Simulation summary

The (001) surface of Ruddlesden-Popper Ba2PbO4 (I4/mmm, No. 139) (slab thickness = 19.9 Å) was studied in DFT-LDA, where its IP equals 3.82 eV.

Within PET-MAD-S 1.6 (machine-learned potential), the (11-20) surface of BAlAsSb (P3m1, No. 156) (slab thickness = 7.5 Å) is found to have an E_surf of 0.20 J m⁻².

The Hg(Na) defect in NaNCO (R3m, No. 160) (1 out of 8) was studied in DFT-LDA (remark: doubtful: the moment doesn't fit the electron count, so bands are partly filled on this k-mesh), where its total spin moment per cell equals 0.875 μ_B and its maximum local spin moment equals 0.185 μ_B.

NiSi2 (P-3m1, No. 164) was studied in revPBE, where its electronic density of states near the Fermi level (within about 0.2 eV) equals 0.289 states/eV per atom and its average Fermi velocity equals 9.653 10⁵ m/s.

orthorhombic PdSi was studied in GGA-PBEsol, where its unit-cell edge length a equals 5.551 Å, its unit-cell parameter b equals 3.456 Å, its unit cell dimension c equals 6.084 Å, its crystallographic density D_x equals 7.653 g/cm^3, its mean nearest-neighbour (NN) spacing equals 2.432 Å and its minimum interatomic distance equals 2.432 Å. Experimentally, PdSi (Pnma) has a = 5.65, b = 3.4, c = 6.15 Å (powder, X-ray diffraction, on the paper's own axes) and a density of 7.69 g/cm³.

The (11-20) surface of V2STe2 (P-6m2, No. 187) (slab thickness = 7.5 Å) was studied in GGA-PBEsol, where its electronic density of states near the Fermi level (within about 0.2 eV) equals 0.526 states/eV per atom, its spin polarization near E_F equals -13.60 % and its maximum local spin moment equals 0.904 μ_B.

MnNi3Al4 (P4/mmm) was studied in MACE-MPA-0 (machine-learned potential), where its arithmetic mean of the Voigt and Reuss shear moduli equals 65.42 GPa, its polycrystalline Young's modulus (Hill) equals 170.1 GPa, its single-crystal elastic constant C11 equals 210.2 GPa, its single-crystal elastic constant C12 equals 114.6 GPa, its single-crystal elastic constant C13 equals 126.5 GPa and its single-crystal elastic constant C33 equals 146.4 GPa.

The (11-20) surface of Al2PSb (P3m1) (8.2 Å film) was studied in PBE+D3(BJ), where its IP equals 5.11 eV.

Within revPBE, a neutral Ga-on-In antisite in Cu2InGaS4 (I-4) (32-atom cell) is found to have a calculated largest E_g near the Fermi energy of 0.325 eV and a calculated E_LUMO − E_HOMO of 0.325 eV.

A sheet of HfZr2Se6 was studied in RPBE, where its IP equals 5.31 eV.

The neutral S(Hf) defect in HfSnS4 (P-3m1, No. 164) (relative to the pure elements, supercell of 24 atoms) was studied in rev-vdW-DF2, where its defect formation enthalpy ΔH_f equals 6.32 eV.

The (010) surface of ordered CuIn0.5Al0.5O2 (C2/m, No. 12) (slab thickness = 6.1 Å) was studied in GGA-PBEsol, where its E_surf equals 0.92 J m⁻².

Within RPBE, the (11-20) surface of Li3InGa (R3m, No. 160) (slab thickness = 11.5 Å) (remark: doubtful) is found to have an electronic density of states near the Fermi level (within about 0.2 eV) of 0.313 states/eV per atom.

Within GGA-PBE, the (100) surface of CSi3 (Fmm2) (6.8 Å film) is found to have an E_surf of 1.22 J m⁻².

Within DFT-LDA, the (110) surface of chalcopyrite CuGaSe2 (I-42d, No. 122) (slab thickness = 4.0 Å) (remark: doubtful: it includes the strain energy of another functional's geometry) is found to have an E_surf of 0.51 J m⁻².

Within EAM (force field), the (11-20) surface of AgCuAl3 (P3m1, No. 156) (slab thickness = 4.3 Å) is found to have an E_surf of 1.00 J m⁻².